First-principles data

AsPdSr (space group P-6m2) was studied in PBEsol, where its mean Fermi velocity equals 5.651 10⁵ m/s, its shear modulus (Hill average) equals 32.59 GPa, its Young's modulus (Hill average) equals 84.97 GPa, its elastic constant C11 equals 149.4 GPa, its elastic constant C12 equals 81.86 GPa and its elastic constant C13 equals 38.88 GPa.
Within PBEsol, Ti2MnFe (space group Fm-3m) is found to have a density of states within about 0.4 eV of the Fermi level of 0.869 states/eV per atom, a spin polarisation near the Fermi level of -22.71 %, a largest spin moment on one atom of 0.389 μB, a magnetocrystalline anisotropy (positive for an easy axis) of 0.000 meV/atom, a magnetocrystalline anisotropy per volume (positive for an easy axis) of 0.000 MJ/m³ and an orbital moment of the most magnetic element of 0.012 μB.
Within PET-OMat-S (machine-learned potential), Au4CeGaZn (space group P42/mmc) is found to have an energy of formation of -0.5 eV per atom.
Al4As3Sb (space group R3m) was studied in HSE06, where its lattice constant a equals 4.099 Å, its lattice constant c equals 40.25 Å, its density equals 3.866 g/cm³, its mean distance to the nearest neighbour equals 2.480 Å, its shortest distance from As to its first shell of neighbours equals 2.457 Å and its longest distance from As to its first shell of neighbours equals 2.492 Å.
Within PBEsol, Hf4Ru5Zn (space group P4/mmm) is found to have an energy of formation of -0.6 eV per atom.
BRh3Ta (space group Pm-3m) (on the lattice of HfRh3B) was studied in PET-MAD-S 1.6 (machine-learned potential), where its bulk modulus equals 204 GPa.
Mg4Se5Y (space group I4/mmm) was studied in PET-OMAD-S (machine-learned potential), where its elastic constant C44 equals 28.04 GPa, its Poisson's ratio (Hill average) equals 0.244, its longitudinal speed of sound in a polycrystal equals 4.927 km/s, its transverse speed of sound in a polycrystal equals 2.865 km/s and its elastic Debye temperature equals 341.5 K.
Within LDA, HgTa2O6 (space group P42/mnm) (remark: doubtful: it includes the strain energy of another functional's geometry) is found to have an energy of formation of -2.6 eV per atom.
ordered Nb3Al0.5Ga0.5 (space group Pm-3) was studied in HSE06, where its density of states within about 0.2 eV of the Fermi level equals 1.111 states/eV per atom.
Within PBEsol, CuO2Tl (space group P63/mmc) (+3% biaxial strain in the (0001) plane, other dimensions held) is found to have an energy relative to the unstrained cell of 13.44 meV/atom and a mean in-plane stress, positive in tension of 4.643 GPa.
BrF2I3Na2 (space group I4mm) was studied in HISS, where its calculated band gap equals 2.5 eV.
AlLiSe4Sn (space group I-4) was studied in r2SCAN0, where its calculated smallest direct gap equals 3.608 eV and its median energy of the optical transitions equals 7.347 eV.
Within r2SCAN, CoCuNi2Pd4 (space group P4mm) is found to have a volume of 13 Å³ per atom.
Within r2SCAN, CGeSn2 (space group P-6m2) is found to have an energy of formation of 0.7 eV per atom.
Within PBEsol, Ta6CrMo5 (space group Immm) is found to have a density of states within about 0.4 eV of the Fermi level of 0.792 states/eV per atom.
AgMnSe2 (space group R3m) was studied in SevenNet-l3i5 (machine-learned potential), where its energy of formation equals -0.3 eV per atom.
Within LDA, Ti2Ni (space group I4/mcm) is found to have a volume of 14 Å³ per atom. Experimentally, Ti2Ni (Fd-3m) has a volume of 15.11 Å³/atom (diffraction).
Within DD-RSH-CAM, SrGeCl6 (space group Fm-3m) is found to have a calculated band gap of 5.3 eV.
Within MS-B86bl, GeMnNSc6 (space group F-43m) (remark: doubtful) is found to have an energy of formation of -0.6 eV per atom.
As4O7Se (space group P-1) was studied in MACE-MPA-0+D3(BJ) (machine-learned potential), where its bulk modulus equals 23 GPa.
Within revPBE0, Ne (space group Im-3m) (+3% biaxial strain in the (001) plane) is found to have a calculated smallest direct gap of 15.77 eV. In experiments on unstrained Ne (solid, Fm-3m), the band gap is 21.5 eV (solid).
C7H4BrNS (space group P21) was studied in r2SCAN+D3(BJ) (remark: doubtful), where its hole mass (harmonic mean over directions) equals 3.976 m_e.
36H-SiC (space group P3m1) (-2.25% biaxial strain in the (0001) plane) was studied in SG4, where its mean electron mass equals 0.52 electron masses. Measurements on unstrained SiC (alpha, wurtzite, P63mc) find an electron mass of 0.6 m_e (300 K).
BaLaMgO6Ta (space group F-43m) was studied in r2SCAN, where its energy of formation equals -3.4 eV per atom.